Computed values

When PbHfO3 (P4mm) is calculated with PBEsol (remark: doubtful: it includes the strain energy of another functional's geometry), the formation energy is -2.76 eV/atom.

Experiment gives BiSbSe2Te (alloy, R-3m) a bulk modulus of 46.5 GPa (high-pressure X-ray diffraction). When BiSbSe2Te (R3m) is calculated with MACE-MPA-0+D3(BJ) (machine-learned potential), the bulk modulus is 37 GPa.